compound	space group	case	functional	remark	net magnetization [Bohr magnetons per atom]	measured
FeCd2Ag	P4/mmm	-	HSE12s	-	0.85	-
Ag$_3$Ti	P6$_3$/mmc, no. 194	(0001)-plane biaxial strain: -2%	optB88-vdW	-	0.26	-
CrAu$_2$O$_2$	P$\bar{3}$m1, no. 164	(0001)-plane biaxial strain: +1%	WC	doubtful: the k-mesh, or the interpolation on it, may be too coarse	0.54	-
MnCaF$_6$	R$\bar{3}$, no. 148	-4.5% uniaxial deformation along [0001]	HISS	-	0.38	-
ZnMnLa$_6$N$_2$	I4/mmm, no. 139	(110)-plane biaxial strain: +2.4%	PBEsol+SOC	-	0.37	-
MnSiAl	P4$_2$/mmc, no. 131	-	r²SCAN	-	0.60	-
CrTi$_2$N	R$\bar{3}$m, no. 166	-	HSE	-	1.06	-
MnPt4	I4/m	-	r²SCAN	not the ground state	1.09	-
MnIrTe$_4$	P2/m, no. 10	-	vdW-DF-cx	-	0.50	-
Pt$_9$NiMn$_2$	P$\bar{3}$m1, no. 164	-	r²SCAN+SOC	-	0.87	-
PbMnBr2I2	C2/m	on the lattice of PbCdBr2I2	HSE06+D3(BJ)	-	0.83	-
D03 Fe$_3$Ge	-	-2.4% uniaxial deformation along [111]	GGA-PBEsol	-	1.26	unstrained Fe3Ge (Fm-3m): saturation moment per atom 1.323 μB (saturation magnetisation)
MnCaBr$_6$	C2, no. 5	-	rVV10	-	0.38	-
PtIrPr	Imma, no. 74	-1% uniaxial deformation along [100]	r²SCAN	doubtful: the cell isn't fully relaxed	0.75	-
MnFr$_2$I$_2$Cl$_4$	I4/mmm, no. 139	(001)-plane biaxial strain: -0.5%	optB88-vdW+U	-	0.34	-
Al$_2$MnTe$_4$	I$\bar{4}$2m, no. 121	[001]–[110] shear strain: +3.38%	HISS	-	0.00	-
ZnNi2V2O8	Cmce	-	HSE	-	0.31	-
Cr$_5$W	Cmmm, no. 65	-	GGA-PBEsol	doubtful: it relaxed to a cell whose proportions differ from the given one's by over 8%	0.03	-
GaCoMn$_2$	F$\bar{4}$3m, no. 216	(001)-plane biaxial strain: +2.4%	HSE	-	2.45	unstrained GaCoMn2 (F-43m): saturation moment per atom 0.525 μB (5 K, magnetometry)
Heusler AlCo$_2$Ta	-	-2.25% [110] uniaxial strain, lateral dimensions fixed	r²SCAN	-	0.50	unstrained AlCo2Ta (Fm-3m): saturation moment per atom 0.375 μB
GdGa3O6	C2/m	-	HSE	-	0.70	-
ReNb$_2$ZrS$_8$	P3m1, no. 156	(0001)-plane biaxial strain: -0.8%	HSE06+D3(BJ)	-	0.13	-
VScF$_6$	Fm$\bar{3}$m, no. 225	-	vdW-DF-cx	-	0.25	-
Ba3NiO4	R-3c	-	HSE	-	0.25	-